Simulation summary

Calculations on SnVZr (I4/mmm) with r2SCAN yield an a of 3.937 angstrom, a c-axis lattice parameter of 15.16 angstrom, a density of 7.373 g/cm³ and a mean nearest-neighbour distance of 2.802 angstrom.

Calculations on AgAlSe2 (P-4m2) (+1.2% biaxial strain in the (001) plane) with r2SCAN yield an a of 3.985 angstrom, a c-axis lattice parameter of 6.238 angstrom, a density of 4.907 g/cm³, a mean nearest-neighbour distance of 2.478 angstrom, a distance from aluminum to the closest atom in its first coordination shell of 2.421 angstrom and a distance from Al to its farthest first-shell neighbor of 2.421 angstrom. In the lab, unstrained AgAlSe2 (chalcopyrite, I-42d) shows a density of 5.07 g/cm³ (X-ray).

With r2SCAN, we obtain for Ag2P2O7 (C2/m) an a of 7.212 angstrom, a b-axis length of 8.964 angstrom, a c-axis lattice parameter of 4.547 angstrom, a density of 4.640 g/cm³, a mean nearest-neighbour distance of 1.639 angstrom and a lattice parameter β (conventional cell) of 108.4 deg.

Calculations on Mn3Nb2Ti (P4/mmm) with r2SCAN yield an a of 3.029 angstrom, a c-axis lattice parameter of 9.058 angstrom, a density of 7.962 g/cm³, a mean nearest-neighbour distance of 2.614 angstrom, a distance from manganese to the closest atom in its first coordination shell of 2.607 angstrom and a distance from Mn to its farthest first-shell neighbor of 2.640 angstrom.

Calculations on CsAlS2 (C2/c) (+2.4% uniaxial strain along [010]) with r2SCAN yield an a of 7.466 angstrom, a b-axis length of 12.69 angstrom, a c-axis lattice parameter of 5.785 angstrom, a density of 2.933 g/cm³, a mean nearest-neighbour distance of 2.618 angstrom and a distance from cesium to the closest atom in its first coordination shell of 3.703 angstrom.

With r2SCAN, we obtain for Hg2Mg4SeTe5 (P3m1) (-0.8% uniaxial strain along [11-20]) an a of 4.560 angstrom, a c-axis lattice parameter of 22.26 angstrom, a density of 5.065 g/cm³, a mean nearest-neighbour distance of 2.752 angstrom, a distance from tellurium to the closest atom in its first coordination shell of 2.780 angstrom and a distance from Te to its farthest first-shell neighbor of 2.843 angstrom.

Calculations on Ge3Si11 (R3m) (+0.8% uniaxial strain parallel to [1-100]) with HSE06 yield an a of 3.901 angstrom, a c-axis lattice parameter of 66.44 angstrom, a density of 3.012 g/cm³, a mean nearest-neighbour distance of 2.365 angstrom, a distance from germanium to the closest atom in its first coordination shell of 2.388 angstrom and a distance from Ge to its farthest first-shell neighbor of 2.407 angstrom.

With PBEsol, we obtain for GaCe3O (Pm-3m) an a of 4.733 angstrom, a density of 7.927 g/cm³, a mean nearest-neighbour distance of 2.562 angstrom and an average distance d_avg from O to the 6 nearest atoms of 2.366 angstrom.

With r2SCAN, we obtain for TiBaN2 (I-42d) an a of 5.788 angstrom, a c-axis lattice parameter of 8.151 angstrom, a density of 5.186 g/cm³ and a mean nearest-neighbour distance of 2.137 angstrom.

Calculations on SnSb2Se2Te2 (R3m) with rVV10 yield an a of 4.304 angstrom, a c-axis lattice parameter of 41.01 angstrom, a density of 5.873 g/cm³ and a mean nearest-neighbour distance of 2.966 angstrom.

Calculations on Fe3Ge (Fm-3m) with r2SCAN yield an a of 5.754 angstrom. In experiments on Fe3Ge (Fm-3m), a = 5.77 Å (nanostructure, HAADF-STEM).

With HSE06+D3, we obtain for trigonal Se (+0.75% uniaxial strain parallel to [1-100]) an a of 4.595 angstrom, a c-axis lattice parameter of 4.897 angstrom, a density of 4.417 g/cm³, a mean nearest-neighbour distance of 2.349 angstrom, a distance from selenium to the closest atom in its first coordination shell of 2.349 angstrom and a distance from Se to its farthest first-shell neighbor of 2.349 angstrom. When unstrained Se (grey, P3121) is measured, the density is 4.8 g/cm³ (298 K). When unstrained Se (trigonal A8, P3121) is measured, a = 4.364, c = 4.959 Å (298 K).

With r2SCAN, we obtain for Al4Ni (R-3m) an a of 2.789 angstrom, a c-axis lattice parameter of 32.22 angstrom, a density of 3.824 g/cm³ and a mean nearest-neighbour distance of 2.591 angstrom.

Calculations on Ti2RhPtGa2 (P-6m2) (+2.4% biaxial strain in the (0001) plane) with r2SCAN yield an a of 4.494 angstrom, a c-axis lattice parameter of 5.217 angstrom, a density of 9.704 g/cm³, a mean nearest-neighbour distance of 2.576 angstrom, a distance from titanium to the closest atom in its first coordination shell of 2.539 angstrom and a distance from Ti to its farthest first-shell neighbor of 2.920 angstrom.

Calculations on HgB2C8N8 (P-3m1) with r2SCAN+D3(BJ) yield an a of 7.819 angstrom, a c-axis lattice parameter of 5.894 angstrom, a density of 2.290 g/cm³ and a mean nearest-neighbour distance of 1.259 angstrom. Experimentally, it has a = 7.817, c = 6.017 Å.

With PBEsol, we obtain for Al2Os2LaB (P4/mmm) an a of 4.208 angstrom, a c-axis lattice parameter of 5.605 angstrom, a density of 9.775 g/cm³ and a mean nearest-neighbour distance of 2.371 angstrom. Measurements on it find a = 4.207, c = 5.634 Å (single crystal).

With r2SCAN, we obtain for MoZrN (P4/nmm) (pressurized to 4 GPa) an a of 3.201 angstrom, a c-axis lattice parameter of 7.764 angstrom, a density of 8.400 g/cm³, a mean nearest-neighbour distance of 2.209 angstrom, a distance from nitrogen to the closest atom in its first coordination shell of 2.183 angstrom and a distance from N to its farthest first-shell neighbor of 2.270 angstrom.

Calculations on Ni2HfSc (Cmmm) with r2SCAN yield an a of 6.300 angstrom, a b-axis length of 6.347 angstrom, a c-axis lattice parameter of 3.137 angstrom, a density of 9.023 g/cm³, a mean nearest-neighbour distance of 2.731 angstrom and an average distance d_avg from Hf to the 14 nearest atoms of 2.912 angstrom.

Calculations on PtCaGe (Imm2) (pressurized to 3 GPa) with r2SCAN yield an a of 4.310 angstrom, a b-axis length of 7.207 angstrom, a c-axis lattice parameter of 7.416 angstrom, a density of 8.876 g/cm³, a mean nearest-neighbour distance of 2.676 angstrom and a distance from platinum to the closest atom in its first coordination shell of 2.513 angstrom.

With r2SCAN, we obtain for Zn2Mg5O7 (I4/mmm) (pressurized to 10 GPa) an a of 2.936 angstrom, a c-axis lattice parameter of 29.03 angstrom, a density of 4.835 g/cm³, a mean nearest-neighbour distance of 2.063 angstrom, a distance from zinc to the closest atom in its first coordination shell of 2.076 angstrom and a distance from Zn to its farthest first-shell neighbor of 2.101 angstrom.

With r2SCAN, we obtain for Na2BeGeSe3S (P1) (remark: doubtful: two programs disagree under PBEsol) an a of 6.295 angstrom, a b-axis length of 6.325 angstrom and a c-axis lattice parameter of 6.436 angstrom.

Calculations on RbCsTe (F-43m) with r2SCAN yield an a of 8.776 angstrom, a density of 3.399 g/cm³, a mean nearest-neighbour distance of 3.800 angstrom and an average distance d_avg from Rb to the 4 nearest atoms of 3.800 angstrom.

Calculations on Nb2Ta4C3 (P31m) with r2SCAN yield an a of 5.401 angstrom, a c-axis lattice parameter of 4.954 angstrom, a density of 12.55 g/cm³ and a mean nearest-neighbour distance of 2.189 angstrom.

Calculations on ZnPd2Sc2 (C2/m) with r2SCAN yield an a of 6.973 angstrom, a b-axis length of 7.646 angstrom, a c-axis lattice parameter of 4.248 angstrom, a density of 6.802 g/cm³, a mean nearest-neighbour distance of 2.631 angstrom and an average distance d_avg from Pd to the 10 nearest atoms of 2.783 angstrom.

With PBEsol, we obtain for Sn2GeSe3 (P3m1) (-0.8% biaxial strain in the (11-20) plane) an a of 4.088 angstrom, a c-axis lattice parameter of 10.06 angstrom, a density of 6.196 g/cm³, a mean nearest-neighbour distance of 2.856 angstrom, a distance from germanium to the closest atom in its first coordination shell of 2.783 angstrom and a distance from Ge to its farthest first-shell neighbor of 2.845 angstrom.

With PBEsol, we obtain for VCrIr3Mn3 (P-6m2) (-2% uniaxial strain along [11-20]) an a of 5.246 angstrom, a c-axis lattice parameter of 4.134 angstrom, a density of 14.42 g/cm³, a mean nearest-neighbour distance of 2.520 angstrom, a distance from chromium to the closest atom in its first coordination shell of 2.516 angstrom and a distance from Cr to its farthest first-shell neighbor of 2.624 angstrom.

With r2SCAN, we obtain for Fe2Co3Ge (P-3m1) an a of 4.029 angstrom, a c-axis lattice parameter of 4.953 angstrom, a density of 8.613 g/cm³, a mean nearest-neighbour distance of 2.461 angstrom, a distance from iron to the closest atom in its first coordination shell of 2.455 angstrom and a distance from Fe to its farthest first-shell neighbor of 2.864 angstrom.

With r2SCAN, we obtain for Mn2SnS4 (Cmmm) an a of 7.361 angstrom, a b-axis length of 10.44 angstrom, a c-axis lattice parameter of 3.665 angstrom, a density of 4.209 g/cm³ and a mean nearest-neighbour distance of 2.566 angstrom. In experiments on Mn2SnS4 (Cmmm), a = 7.407, b = 10.475, c = 3.667 Å (single crystal, single-crystal and powder X-ray diffraction, on the paper's own axes). In experiments on Mn2SnS4 (tetragonal), the density is 4.15 g/cm³ (calculated from X-ray cell).

Calculations on GaAlY6N2 (Fm-3m) with r2SCAN yield an a of 9.506 angstrom, a density of 5.089 g/cm³, a mean nearest-neighbour distance of 2.573 angstrom and an average distance d_avg from N to the 6 nearest atoms of 2.376 angstrom.

Calculations on ordered Ga0.625Al0.375Sb (Amm2) with HSE06 yield an a of 4.350 angstrom, a b-axis length of 17.40 angstrom, a c-axis lattice parameter of 12.30 angstrom, a density of 5.007 g/cm³, a mean nearest-neighbour distance of 2.661 angstrom and an average distance d_avg from Sb to the 4 nearest atoms of 2.664 angstrom.

Calculations on PtBa4P (P2/m) (+0.5% isotropic strain within the (010) plane) with r2SCAN yield an a of 7.924 angstrom, a b-axis length of 4.613 angstrom, a c-axis lattice parameter of 8.070 angstrom, a density of 4.365 g/cm³, a mean nearest-neighbour distance of 3.139 angstrom and a distance from phosphorus to the closest atom in its first coordination shell of 3.152 angstrom.

Calculations on BiInTi6 (P-6m2) with r2SCAN yield an a of 5.930 angstrom, a c-axis lattice parameter of 4.794 angstrom, a density of 6.949 g/cm³ and a mean nearest-neighbour distance of 2.911 angstrom.